{"compound": "Ba₂InTaO₆", "space_group": "Fm3̄m", "system": "K-for-Ba substitution (K_Ba)", "method": "r2SCAN, against HSE06's band edges", "acceptor transition level of the dopant relative to the valence-band maximum [eV]": 0.60, "trap depth of the deepest defect level, relative to the nearest band edge [eV]": 0.60}
{"compound": "As₂Te₂S", "space_group": "R3̄m", "method": "HSE06", "calculated energy gap [eV]": 0.95}
{"compound": "Hf2S", "space_group": "P63/mmc", "method": "r²SCAN", "magnetic moment per atom [μ_B/atom]": 0.00}
{"compound": "Ca₂RuO₄", "space_group": "Pbca", "method": "HSE06", "calculated energy gap [eV]": 2.02}
{"compound": "Zr₉Sn₃C₈", "space_group": "R3̄m", "method": "r²SCAN", "ΔEf [eV atom⁻¹]": -0.80}
{"compound": "cubic HfV₂O₇", "space_group": "Pa3̄", "method": "r2SCAN+U", "volume [Å3/atom]": 17.5, "experiment": "volume = 16.77 Å³/atom (diffraction)"}
{"compound": "Cu3Au-type HfPt₃(111) slab", "system": "slab: large", "method": "RPBE", "DFT (RPBE) adsorption energy for H* [eV]": -0.49, "RPBE adsorption energy of CO [eV]": -1.37, "energy of adsorption of H minus that of CO using the Hammer–Hansen–Nørskov revised PBE (RPBE) functional [eV]": 0.87}
{"compound": "KZnAs", "space_group": "P63/mmc", "method": "r²SCAN", "volume [Å3/atom]": 26.2, "experiment": "volume = 26.43 Å³/atom (diffraction)"}
{"compound": "Mg8Ni3CdSb3Te6", "space_group": "P3m1", "method": "r²SCAN", "volume [Å3/atom]": 23.2}
{"compound": "Cs₂Li₂HfS₄", "space_group": "P4₂/mcm", "method": "r²SCAN", "ρ [g/cm^3]": 3.75, "E_coh [eV atom⁻¹]": 4.17}
{"compound": "Zr₅Ge₂(401̄) slab", "space_group": "C2/c", "method": "r²SCAN", "surface energy per unit area [J/m²]": 1.85}
{"compound": "Mn₈Co₁₃Sb₈", "space_group": "F4̄3m", "method": "r²SCAN", "maximum atomic magnetic moment μ_max [μ_B]": 3.59, "μ_0M_s [T]": 1.17, "abs((N_↑ − N_↓)/(N_↑ + N_↓)) at EF [%]": 29, "min(E_non-FM) − EFM [meV per magnetic atom]": 65}
{"compound": "ordered Sc₀.₅In₀.₅ZrN", "space_group": "P6₃/mmc", "method": "r²SCAN", "volume [Å3/atom]": 15.4}
{"compound": "NiPt₈", "space_group": "I4/mmm", "system": "neutral Ni vacancy (V_Ni), Ni-rich", "method": "r²SCAN", "formation energy [eV]": 1.04}
{"compound": "Pt₈Ag(101̄0) slab", "space_group": "P3̄1m", "method": "r²SCAN", "surface energy per unit area [J/m²]": 1.80}
{"compound": "NbCuAu₇In", "space_group": "Cm", "method": "HSE06", "remark": "the magnetic order is undecided", "magnetic moment per atom [μ_B/atom]": 0.00}
{"compound": "Ac₃BiS₃", "space_group": "R3c", "method": "r2SCAN+rVV10", "ρ [g/cm^3]": 8.04, "formation energy ΔEcp relative to the most competing phases [meV per atom]": 62, "E_coh [eV atom⁻¹]": 5.46}
{"compound": "BeZnSi₂As₄", "space_group": "I4̄", "method": "HSE06", "volume [Å3/atom]": 20.2}
{"compound": "BaBeSiO₂F₄", "space_group": "P1̄", "method": "HSE06", "calculated smallest direct gap [eV]": 7.58, "calculated E_gap with SO coupling [eV]": 7.57}
{"compound": "NaMg₂Hf₃", "space_group": "P6̄m2", "method": "r2SCAN+rVV10", "volume [Å3/atom]": 23.5}
{"compound": "tetragonal ZrH₂", "method": "r²SCAN", "volume [Å3/atom]": 9.2, "experiment": "volume = 9.13 Å³/atom (diffraction)"}
{"compound": "BiCu6O8", "space_group": "Fm-3m", "method": "r²SCAN", "remark": "without spin-orbit coupling", "calculated energy gap [eV]": 0.05}
{"compound": "Zr₁₆Nb₃N₁₉", "space_group": "R3̄", "system": "neutral N vacancy (V_N), N-rich", "method": "r²SCAN", "formation energy [eV]": 0.94}
{"compound": "TlBi₄In₆GaS₁₈", "space_group": "Pm", "system": "neutral S vacancy (V_S), S-rich", "method": "HSE06+D3", "formation energy [eV]": 0.54}